First-principles data

compound, symmetry, system, functional, result, experiment
palladium trifluoride (PdF3), No. 167, -, GGA-PBEsol, density 5.086 g/cm³; mean distance to the nearest neighbour 2.011 Å; lattice constant a 5.120 Å; lattice constant c 14.10 Å; mean distance from the Pd site to its 6 nearest neighbours 2.011 Å, "a = 5.009, c = 14.118 Å (PdF3 type)"
cubic perovskite CsHgF3, -, external pressure of 5 GPa, r²SCAN, volume 18.1 Å³/atom, CsHgF3 (Pm-3m) at ambient pressure: volume = 19.09 Å³/atom (diffraction)